Computed values

[r2SCAN+rVV10] Y4BiTe3 (I4/mmm, tetragonal): average volume per atom = 29 Å^3/atom
[r²SCAN] Ni5P4 (P63mc, hexagonal): average volume per atom = 12 Å^3/atom [experimental value: volume = 12.20 Å³/atom (293 K, diffraction)]
[r2SCAN+U] CuRu3O12 (R3c, rhombohedral): average volume per atom = 19 Å^3/atom
[r2SCAN+U+rVV10] CuFeO3 (R-3, rhombohedral): average volume per atom = 10 Å^3/atom
[r²SCAN] Mn2FeSbO6 (P21/c): average volume per atom = 11 Å^3/atom
[r²SCAN] BaPb2Cl6 (P-31m, trigonal): average volume per atom = 35 Å^3/atom
[GGA-PBEsol] PdSn4 (Ccce, orthorhombic): average volume per atom = 24 Å^3/atom [experimental value: volume = 23.55 Å³/atom (diffraction)]
[HSE06] SrLa3MgGaO8 (Amm2, orthorhombic): average volume per atom = 13 Å^3/atom
[r2SCAN+rVV10] Tl2SnF6 (P-3m1): average volume per atom = 16 Å^3/atom
[r²SCAN] Y2GaP (Cmcm): average volume per atom = 24 Å^3/atom
[r²SCAN] α-PbO2-type MgF2: average volume per atom = 11 Å^3/atom [experimental value: MgF2 (P42/mnm): volume = 10.87 Å³/atom (diffraction)]
[r²SCAN] Fe2B7 (Pbam): average volume per atom = 7 Å^3/atom
[r²SCAN] BaAl2Ge2 (P-3m1, trigonal): average volume per atom = 25 Å^3/atom [experimental value: BaAl2Ge2 (I4/mmm): volume = 23.56 Å³/atom (diffraction)]
[r2SCAN+rVV10] CuC4H4O4·H2O (Pmn21, orthorhombic): average volume per atom = 9 Å^3/atom
[r²SCAN] Pb4Hf3TeO13 (R3m, rhombohedral): average volume per atom = 15 Å^3/atom
[r²SCAN] HfCuSi2 (P4/nmm, tetragonal): average volume per atom = 15 Å^3/atom
[r²SCAN] Y2PtZn (P21/m): average volume per atom = 23 Å^3/atom
[r²SCAN] stannite Cu2MnGeTe4: average volume per atom = 28 Å^3/atom
[OFR2] breithauptite (NiSb) (P63/mmc): average volume per atom = 17 Å^3/atom [experimental value: volume = 17.28 Å³/atom (diffraction)]
[r²SCAN] L12 FePd3: average volume per atom = 14 Å^3/atom
[r2SCAN+U] Cs3Mn3V4O16 (P-1, triclinic): average volume per atom = 17 Å^3/atom [experimental value: volume = 16.60 Å³/atom (diffraction)]
[r2SCAN+rVV10] KAlTe2 (I4/mcm): average volume per atom = 32 Å^3/atom
[r²SCAN] La6CoIn2 (P-62m, hexagonal): average volume per atom = 31 Å^3/atom
[r²SCAN] ordered Mg0.25Cd0.25Zn0.5Te (I-4, tetragonal): average volume per atom = 31 Å^3/atom